Q: What does MACE-MPA-0 (machine-learned potential) give for Mg2HgS2Te (Imm2)?
A: The K0 is 42 GPa.

Task: estimate the MACE-MPA-0 (machine-learned potential) result for ZrSc2MgO (P4/mmm, no. 123).
Answer: formation energy -1.22 eV/atom

Q: What does PET-OMat-S (machine-learned potential) give for Pt2Si (P63/mmc, no. 194)?
A: The volume is 15.2 A^3/atom.
Experimentally, Pt2Si (I4/mmm) has a volume of 15.49 Å³/atom (diffraction).

Task: estimate the LDA result for CrZrAs (Pnma, no. 62).
Answer: mean density of states in a window of roughly ±0.4 eV centred on EF 0.812 states/eV per atom and largest atomic spin magnetic moment 1.911 Bohr magnetons

Q: What does LDA give for Sr2AsBr (R-3m)?
A: The mh* (harmonic average over directions) is 0.525 m0, the Voigt–Reuss–Hill shear modulus is 21.92 GPa, the VRH-averaged elastic modulus E is 55.20 GPa, the stiffness matrix element C11 is 73.01 GPa and the stiffness matrix element C12 is 22.31 GPa.

Q: What does GGA-PBEsol give for FeRhCaP2 (I-4m2, no. 119)?
A: The softest optical mode frequency at q = 0 (negative if unstable) is 168.4 1/cm.

Q: What does GGA-PBEsol give for AlK3F6 (I4/m, no. 87) (in the Rb3AlF6 lattice)?
A: The electron effective mass is 0.56 m0.

Task: estimate the vdW-DF-cx result for InNi2AuSb (P3m1, no. 156).
Answer: formation energy -0.04 eV/atom